Simulation summary

SiS2-type BeCl<sub>2</sub> ((100)-plane biaxial strain: +1%) was studied in rVV10, where its volume per atom equals 21.9 Å³ per atom. Measurements on unstrained BeCl2 (Ibam) find a volume of 22.58 Å³/atom (diffraction).
Within PBE, ordered Ga<sub>0.5</sub>ScAl<sub>0.5</sub>BN<sub>3</sub> in Cm is found to have a shortest center-to-vertex distance in the Sc coordination polyhedron of 2.030 angstrom and a maximum distance from Sc to its first-shell neighbors of 2.587 angstrom.
Within PET-OMat-S (machine-learned potential), SnWO<sub>5</sub> in Pm (remark: without LO-TO splitting) is found to have a highest phonon wavenumber at q = 0 (without LO–TO splitting) of 842 cm⁻¹.
Within GFN1-xTB (tight binding), Pd in Fm-3m is found to have a volume per atom of 15.8 Å³ per atom. Experiment gives Pd (Fm-3m) a volume of 14.75 Å³/atom (diffraction).
Within PBE, TiTaRu<sub>4</sub> in F-43m is found to have a ΔH<sub>f</sub> of -0.10 eV per atom.
Within HSE06@PBE, a nanosheet of PbBrI is found to have a calculated bandgap energy of 3.44 eV.
rock-salt ZrC was studied in PET-MAD-S 1.6 (machine-learned potential), where its volume per atom equals 13.2 Å³ per atom. In experiments on it, the volume is 12.98 Å³/atom (298 K, diffraction).
Fe3SnSi in R3m was studied in PET-OMat-S (machine-learned potential), where its ΔH<sub>f</sub> equals -0.05 eV per atom.
HfN in P6<sub>3</sub>/mmc was studied in LAK, where its calculated bandgap energy equals 0.00 eV. When HfN (Fm-3m) is measured, the band gap is 0 eV (a metal, no gap).
ordered Sn<sub>0.5</sub>Ge<sub>0.5</sub>S<sub>0.25</sub>Se<sub>0.75</sub> in Pm ((001)-plane biaxial strain: -1.5%) was studied in rVV10, where its electron effective mass equals 0.26 m_e.
LuScTa<sub>2</sub>O<sub>8</sub> in C2 ((001)-plane biaxial strain: -1%) was studied in PBE, where its maximum distance from O to its first-shell neighbors equals 1.971 angstrom and its strain along the (001) plane normal equals 0.936 %.
Pt<sub>3</sub>IrGe<sub>2</sub>Si<sub>2</sub> in Pm ((010)-plane biaxial strain: +3%) was studied in PBEsol, where its volume per atom equals 15.6 Å³ per atom.
Within PBEsol, TaMn<sub>2</sub> in P6<sub>3</sub>/mmc ((0001)-plane biaxial strain: +0.8%) is found to have a minimum optical phonon frequency ω<sub>min</sub> at the Γ point (imaginary modes negative) of 74.87 cm⁻¹.
Within rVV10, Ge<sub>2</sub>As<sub>2</sub>Te<sub>5</sub> in P-3m1 ((0001)-plane biaxial strain: -1.2%) is found to have an a-axis length of 4.174 angstrom, a c lattice constant of 17.13 angstrom, a volumetric mass density of 5.996 g/cm^3, an average nearest-neighbour interatomic distance of 2.945 angstrom, a shortest center-to-vertex distance in the Te coordination polyhedron of 2.877 angstrom and a maximum distance from Te to its first-shell neighbors of 3.079 angstrom. Experimentally, unstrained Ge2As2Te5 (trigonal, P-3m1) has a = 4.084, c = 17.01 Å and a density of 6.3 g/cm³ (X-ray density).
Within PET-OMat-S (machine-learned potential), InGaO<sub>3</sub> in R32 ((0001)-plane biaxial strain: -1.5%) is found to have a strain energy of 5.637 meV/atom and a mean in-plane stress (negative in compression) of -5.261 GPa.
ScZn<sub>5</sub> in P6/mmm was studied in PBE, where its volume per atom equals 16.3 Å³ per atom.
Au<sub>3</sub>PdSn<sub>4</sub> in P-3m1 was studied in PBEsol, where its volume per atom equals 21.6 Å³ per atom.
YZnGaO<sub>4</sub> in R3m was studied in BLYP, where its calculated lowest direct bandgap equals 2.657 eV.
Within EAM (force field), NiCu<sub>7</sub> in C2/m ((001)-plane biaxial strain: +2.4%) is found to have a volume per atom of 12.1 Å³ per atom.
CdS in P6<sub>3</sub>mc (+1.5% (10-10) biaxial strain, out-of-plane dimension fixed) was studied in HSE06@PBE, where its calculated bandgap energy equals 1.94 eV. Measurements on unstrained CdS (wurtzite, zincblende) find a band gap of 2.42 eV (300 K, direct).
Within PBE, RbAlF<sub>4</sub> in P4/mmm is found to have a total energy with respect to the P4/mbm structure of 0.81 meV/atom.
PbHfO<sub>3</sub> in P4mm was studied in rSCAN, where its total energy with respect to the Pm-3m structure equals -24.72 meV/atom.
Within MS2, L12 Ni3Ge in Pm-3m is found to have a Fermi velocity averaged over the Fermi surface of 1.778 10⁵ m/s.
IrAl in Pm-3m (fixed CoAl cell) was studied in PBEsol, where its calculated bandgap energy equals 0.00 eV.